{"compound": "LaLu2Ga2", "space_group": "I4/mmm", "method": "LDA", "remark": "doubtful: it includes the strain energy of another functional's geometry", "enthalpy of formation [eV/atom]": -0.42}
{"compound": "tetragonal HgTl₂F₂", "space_group": "I4/mmm", "method": "r2SCAN", "average high-frequency dielectric constant": 4.975, "mean long-wavelength refractive index": 2.231}
{"compound": "tetragonal ordered Mg₀.₂₅Cd₀.₇₅S", "space_group": "I4̄2m", "method": "r²SCAN+rVV10+SOC", "mean atomic volume [Å³/atom]": 24.3}
{"compound": "monoclinic Rb₂TlInO₄", "space_group": "P2/m", "system": "-2% equibiaxial strain in (010)", "method": "PBEsol", "remark": "without LO-TO splitting", "ω_max(Γ) [cm⁻¹]": 461}
{"compound": "rhombohedral Sr₂Rh₃Zn", "space_group": "R3̄m", "method": "PBEsol+DMFT", "largest lasting magnetic moment of any d shell in the paramagnetic regime [μ_B]": 0.115, "largest instantaneous d-shell moment m_inst [μ_B]": 1.072, "m*/m_band": 1.222}
{"compound": "tetragonal ZrIr₂Zn", "space_group": "P4/mmm", "method": "vdW-DF3-opt1", "enthalpy of formation [eV/atom]": -0.69}
{"compound": "SrPbCu2As2", "space_group": "P-3m1", "system": "on the lattice of SrBaCu2As2", "method": "r2SCAN", "frequency of the lowest Γ-point optical mode (negative values denote imaginary frequencies) [cm⁻¹]": 28.72}
{"compound": "MgO", "space_group": "P3m1", "system": "on the lattice of ZnO", "method": "r2SCAN", "remark": "without LO-TO splitting", "ω_max(Γ) [cm⁻¹]": 684, "experiment": "unstrained MgO (rocksalt, Fm-3m): highest zone-centre phonon = 396.5 cm⁻¹ (single crystal, 295 K, infrared reflectance)"}
{"compound": "hexagonal beryllium nitride", "system": "+2.4% (0001) biaxial strain, out-of-plane dimension fixed", "method": "PET-OMAD-S (machine-learned potential)", "total energy per atom referenced to zero strain [meV atom⁻¹]": 14.11, "mean in-plane stress σ∥ (positive = tensile) [GPa]": 13.10}
{"compound": "NiAs-type SnCu", "space_group": "P6₃/mmc", "method": "PET-OMat-S (machine-learned potential)", "enthalpy of formation [eV/atom]": -0.02}
{"compound": "rock-salt AgCl", "space_group": "Fm-3m", "system": "-1.6% uniaxial strain along [111]", "method": "PBEsol", "frequency of the lowest Γ-point optical mode (negative values denote imaginary frequencies) [cm⁻¹]": 111.6, "average high-frequency dielectric constant": 5.530, "mean long-wavelength refractive index": 2.352, "linear birefringence (e-ray index minus o-ray index)": -0.019, "experiment": "unstrained AgCl (chlorargyrite, Fm-3m): refractive index = 2.07 (at 589 nm, cubic); unstrained AgCl (rocksalt, Fm-3m): electronic permittivity = 4.2"}
{"compound": "triclinic ordered Mo₀.₅W₀.₅V₄", "space_group": "P1̄", "method": "HSE06", "calculated energy band gap [eV]": 0.00}